Th2S3 (Pnma) by PBE => volume 23.4 Å³/atom; vs measured: volume = 23.61 Å³/atom (diffraction)
rhombohedral PbCs<sub>4</sub>Br<sub>6</sub> by r2SCAN => volume 43.9 Å³/atom; vs measured: volume = 42.84 Å³/atom (diffraction)
D022 Al<sub>3</sub>V (I4/mmm, no. 139) by PBE+D3 => lattice constant a 3.718 Å, lattice constant c 8.195 Å; vs measured: a = 3.78, c = 8.321 Å (diffraction)
antifluorite Li<sub>2</sub>O by r2SCAN+D4 => volume 7.9 Å³/atom; vs measured: volume = 8.26 Å³/atom (diffraction)
cubic erbium cadmium sulfide Er<sub>2</sub>CdS<sub>4</sub> (Fd-3m, no. 227), r²SCAN-relaxed geometry by an optimally tuned hybrid (remark: 4f levels left out) => calculated band gap 2.74 eV; vs measured: band gap = 1.8 eV (spinel)
orthorhombic strontium tin selenide Sr<sub>2</sub>SnSe<sub>5</sub> (P2<sub>1</sub>2<sub>1</sub>2, no. 18) by LDA => formation energy -1.22 eV/atom
orthorhombic barium thulium zinc oxide BaTm<sub>2</sub>ZnO<sub>5</sub> (Pnma, no. 62) by revPBE+D3 (remark: of the electrons alone, at long wavelengths) => refractive index 2.12, birefringence 0.0220
orthorhombic VNa<sub>3</sub>B<sub>6</sub>O<sub>13</sub> (P2<sub>1</sub>2<sub>1</sub>2<sub>1</sub>, no. 19) by LAK => formation energy -2.54 eV/atom
monoclinic KSb<sub>5</sub>S<sub>8</sub> (Pc, no. 7), at the r2SCAN+rVV10 geometry by HISS => calculated least direct gap 2.49 eV; vs measured: optical gap = 1.82 eV (crystalline)
GdAl2 (Fd-3m) by revPBE => formation energy -0.52 eV/atom
double perovskite WNiBa<sub>2</sub>O<sub>6</sub> by revTPSS => volume 13.1 Å³/atom; vs measured: volume = 13.12 Å³/atom (diffraction)
antifluorite Be<sub>2</sub>B by optB86b-vdW => lattice constant a 4.570 Å; vs measured: a = 4.672 Å (CaF2 type)
cubic BiAgCs<sub>2</sub>Cl<sub>6</sub> by r2SCAN, corrected for spin-orbit coupling => formation energy -1.55 eV/atom
weissbergite (TlSbS2) (P-1) by PBEsol => formation energy -0.33 eV/atom
sulvanite NbCu<sub>3</sub>Se<sub>4</sub> (P-43m, no. 215) by r2SCANh => volume 22.8 Å³/atom
monoclinic MnCoNiLi<sub>3</sub>O<sub>6</sub> (C2, no. 5) by PBEsol => volume 8.2 Å³/atom